At the HSE06 level, Sn2ZnS3 (P3m1, #156) shows a computed band gap of 1.68 eV. According to PBE, Sr2HfSnO6 (P4/mmm) has a density of 6.725 g/cm³, a mean distance to the nearest neighbour of 2.226 Å, a lattice constant a of 4.135 Å, a lattice constant c of 8.211 Å and a mean distance from the Hf site to its 6 nearest neighbours of 2.065 Å. At the PBEsol level, TiSnSi2O8 (P-4m2, #115) shows a density of 2.246 g/cm³, a mean distance to the nearest neighbour of 1.664 Å, a lattice constant a of 5.670 Å and a lattice constant c of 8.067 Å. According to LDA, MgNiO2 (R-3m, #166) has a largest spin moment on one atom of 1.529 μB. At the PBEsol level, wurtzite GaN (P63mc) (+1% biaxial strain in the (0001) plane) (remark: without LO-TO splitting) shows a top optical phonon of 669 cm⁻¹. Experiment gives unstrained GaN (P63mc) a highest zone-centre phonon of 692 cm⁻¹ (300 K, inelastic x-ray scattering). According to PBE, MgCd4O5 (R3m) has an energy of formation of -1.30 eV per atom. According to HSE06, TaNbV2O10 (Pm) has a computed band gap of 3.18 eV. According to r²SCAN, GdLuO3 (P3m1, #156) has a net moment of 1.40 μB per atom. At the PBE level, TaNbN2 (P-6m2, #187) shows a density of states within about 0.2 eV of the Fermi level of 0.194 states/eV per atom, a mean Fermi velocity of 4.301 10⁵ m/s, a shear modulus (Hill average) of 204.8 GPa, a Young's modulus (Hill average) of 508.1 GPa, an elastic constant C11 of 606.8 GPa and an elastic constant C12 of 213.9 GPa. At the r²SCAN+rVV10 level, Na2CoSnO4 (C2/m, #12) (-2% biaxial strain in the (001) plane) shows a net moment of 0.38 μB per atom. At the PBE0 level, CdMn3Se4 (P3m1) shows a net moment of 1.88 μB per atom. At the PBEsol level, HfSiC2 (P63mc) (at 5 GPa) shows a lattice constant a of 3.315 Å, a lattice constant c of 10.62 Å, a density of 7.579 g/cm³, a mean distance to the nearest neighbour of 1.929 Å, a shortest distance from Si to its first shell of neighbours of 1.838 Å and a longest distance from Si to its first shell of neighbours of 1.980 Å.